{"formula": "rhombohedral Hf3Si4C2Ge5", "sg": "No. 160", "xc": "PET-OMAD-S (machine-learned potential)", "formation energy per atom [eV per atom]": 0.17}
{"formula": "rhombohedral gold gallium selenide AuGaSe2", "sg": "No. 166", "xc": "DFT-PBEsol", "incompressibility [GPa]": 62}
{"formula": "BeZnSnGeP4", "sg": "Aem2", "xc": "DFT-PBEsol", "remark": "doubtful: it relaxed to a cell whose proportions differ from the given one's by over 8%", "volume [Å³ per atom]": 19.7}
{"formula": "monoclinic magnesium cadmium tin oxide MgCd2Sn2O5", "sg": "No. 8", "case": "at the lattice parameters of MgCd2Zn2O5", "xc": "DFT-HSE06", "density of states within about 0.2 eV of the Fermi energy [states/eV per atom]": 0.058}
{"formula": "Y2AsSb", "sg": "P3m1", "xc": "DFT-r2SCAN", "length of lattice vector a [Å]": 4.220, "c-axis length [Å]": 14.35, "mass density [g/cm^3]": 5.622, "mean NN distance [Å]": 2.998, "shortest bond length from As to its first coordination sphere [Å]": 2.924, "longest center-to-vertex distance in the As coordination polyhedron [Å]": 3.010}
{"formula": "orthorhombic MoPSb", "sg": "No. 36", "case": "biaxially strained by -1.6% in the (100) plane", "xc": "DFT-r2SCAN", "density of states within about 0.2 eV of the Fermi energy [states/eV per atom]": 0.208, "elastic strain energy [meV per atom]": 8.666, "mean in-plane stress σ_∥ (positive = tensile) [GPa]": -4.843}
{"formula": "cubic strontium tantalum oxide Sr6TaO8", "sg": "No. 225", "xc": "DFT-PBEsol", "remark": "without LO-TO splitting", "highest optical phonon frequency at Γ [cm⁻¹]": 512}
{"formula": "tetragonal LaAu2SbAs", "sg": "No. 129", "xc": "PET-OMat-S (machine-learned potential)", "remark": "without LO-TO splitting", "highest optical phonon frequency at Γ [cm⁻¹]": 177}
{"formula": "tetragonal barium zirconium oxide BaZrO3", "sg": "No. 140", "case": "applied [110]–[001] shear of +4.5%", "xc": "rigid-ion Morse (force field)", "remark": "doubtful", "elastic strain energy [meV per atom]": 7.758, "shearing stress [GPa]": 3.748}
{"formula": "epsilon-Ag3Sn", "sg": "No. 59", "xc": "PET-OMAD-S (machine-learned potential)", "volume [Å³ per atom]": 18.1, "experiment": "volume 18.49 Å³/atom (diffraction)"}
{"formula": "anorpiment (As2S3)", "xc": "HSE06+D3(BJ)", "calculated bandgap [eV]": 2.67, "experiment": "As2S3 (amorphous, glass): band gap 2.5 eV"}
{"formula": "tetragonal ScGeTaO6", "sg": "No. 102", "xc": "DFT-PBEsol", "volume [Å³ per atom]": 11.0}
{"formula": "tetragonal Rh-Ir compound Rh8Ir", "sg": "No. 139", "case": "at a pressure of 4 GPa", "xc": "DFT-r2SCAN", "volume [Å³ per atom]": 13.6}
{"formula": "orthorhombic In2Ga2Te3S", "sg": "No. 63", "xc": "DFT-PBEsol", "formation energy per atom [eV per atom]": -0.32}
{"formula": "hexagonal bismuth chloride BiCl5", "sg": "No. 194", "xc": "r2SCAN+D3(BJ)", "calculated lowest direct bandgap [eV]": 0.522}
{"formula": "orthorhombic Ni-Cu-Al compound NiCuAl2", "sg": "No. 67", "xc": "N12", "volume [Å³ per atom]": 12.4}